BaSn2S3 in P21/m; r2SCAN+rVV10; highest principal lattice thermal conductivity (LTC) at room temperature from an r2SCAN phonon BTE calculation: 0.99 W/(m·K)
Zr8C3O2(3 1 0) slab in C2/m; r²SCAN; surface energy γ: 1.93 J/m²
rhombohedral barium cerate; r2SCAN+rVV10; net magnetic moment μ: 0.00 μB per atom
Zr2Ni(1 0 5) slab in I4/mmm; r²SCAN; work function: 3.49 eV
Ta5V in Cmmm; r²SCAN; net magnetic moment μ: 0.00 μB per atom
L12 CoPt3; r²SCAN (remark: the magnetic order is undecided); maximum atomic magnetic moment μ_max: 2.35 Bohr magnetons; saturation magnetisation μ_0M_s: 0.00 T; unsigned degree of spin polarisation at EF: 0.00 % [measured: ordered moment 1.64 μB (L1_2 ordered, for Co, bulk, chemically ordered, polarized neutron scattering), saturation magnetisation 0.377 T]
MnCoP2 in Pmc2_1; r2SCAN+DMFT at 600 K with a fixed double counting; sensitivity of the electrical resistivity to a factor-of-ten decrease in the assumed scattering rate: 26 %; electronic contribution to the thermal conductivity of the paramagnetic phase at 600 K (DMFT): 7.3 W/(m·K)
Sr2CdP2 in Cmc2_1; r2SCAN+rVV10, quasi-harmonic to first order; mean linear thermal expansion coefficient at room temperature from r2SCAN: 13.3 ppm/K; average linear thermal expansion coefficient from 300 to 1000 K calculated with r2SCAN: 13.8 ppm/K; r2SCAN-calculated mean Grüneisen constant at room temperature: 1.31; thermal pressure coefficient αK_T at room temperature calculated with r²SCAN: 1.91 MPa/K
CrGeO4 in I4_1md; a learned potential, quasi-harmonic to first order, on a structure that the potential relaxed and DFT didn't; direction-averaged linear CTE at room temperature (MLIP): 5.2 ppm/K; linear thermal expansivity α averaged over 300–1000 K with a machine-learned force field: 7.0 ppm/K; average Grüneisen parameter at room temperature from a machine-learning potential: 1.31; (∂P/∂T)_V at room temperature from a machine-learned interatomic potential: 4.06 MPa/K; lattice thermal expansion coefficient (1/a)(da/dT) at room temperature with an ML potential: 7.0 ppm/K; αb (300 K, MLIP): 7.0 ppm/K
YNi2B2C (yttrium nickel borocarbide) in I4/mmm; r²SCAN; B0: 194 GPa [measured: bulk modulus 180 GPa (body-centred tetragonal borocarbide, single crystal, resonant ultrasound spectroscopy)]
AgAsSe in Pnma; r²SCAN; D_calc: 5.66 g/cm³; signed distance to the hull of all other phases (positive above): 29 meV per atom; cohesion energy: 2.84 eV per atom; electronic DOS g(EF): 0.08 per eV per atom
Y4PtIn in F-43m; r²SCAN; B0: 66 GPa
HgGeSe in Cmme; r2SCAN+rVV10, from the optical spectrum; ħω_p (Drude): 4.17 eV
Mg2CdZn2Se5 in Imm2; r2SCAN+rVV10; ΔEf: -1.04 eV per atom
monoclinic hafnia; DD-r2SCANH with spin-orbit coupling; lowest direct band-to-band transition energy minus band gap in DD-r2SCANH: 0.07 eV
LuCuAsO(1 0 1) slab in P4/nmm; r²SCAN; surface energy γ: 0.92 J/m²
half-Heusler MgAuSn; r²SCAN; polarised reflectance contrast ΔR at 633 nm: 0 points
ilmenite cadmium metastannate; r²SCAN; lattice contribution to the thermal conductivity along a at room temperature (Boltzmann transport, r2SCAN functional): 9.29 W/(m·K); b-axis lattice thermal conductivity at room temperature from the Boltzmann transport equation with r2SCAN: 9.29 W/(m·K); lattice contribution to the c-axis thermal conductivity at room temperature from Boltzmann transport theory at the r2SCAN level: 6.38 W/(m·K); phonon MFP at 50% of cumulative κL at room temperature from the Boltzmann transport equation with r2SCAN: 76.5 nm; lattice contribution to the thermal conductivity at room temperature (directional average, single isotope per element, r2SCAN + BTE): 8.45 W/(m·K); four-phonon contribution to the total scattering rate of heat-carrying phonons at room temperature (BTE, r2SCAN): 8.7 %
ZnSb2O6 (zinc antimonate) in P4_2/mnm; HSE; lattice contribution to the thermal conductivity at room temperature, maximum over all directions (Boltzmann transport, HSE06): 19.98 W/(m·K)
ZnIn2GeN4 in Pc, temperature: 300, grain: 20; r²SCAN; lattice contribution to the c-axis thermal conductivity at room temperature from Boltzmann transport theory at the r2SCAN level: 35.58 W/(m·K)
LuGaO3 in P63cm; r2SCAN+rVV10, for one domain at 0 K; absolute c-axis piezoelectric strain coefficient d33: 0.4 pC/N
Co2ZrO6 in P-31m, double counting: following, bands: pbesol, kelvin: 600, wavelength: 5000; PBEsol+DMFT at 600 K with no U on the anions; paramagnetic gap from the DMFT optics calculation: 0.0 eV; DMFT reflectance at 5000 nm: 78 %; optical absorption coefficient α at λ = 5000 nm (DMFT): 17.8 per μm; optical spectral weight ratio SW_DMFT/SW_band (0.5 eV cutoff): 90 %; DMFT solar absorptance of a flat surface: 66.7 %; T_vis of a 10 nm metal film from DMFT: 48 %
RbZn4P3(0 0 1) slab in P4/mmm; r2SCAN+rVV10; ionization potential: 1.65 eV
Rb2HgSnSe4 in I-42m; HSE; calculated band gap: 2.44 eV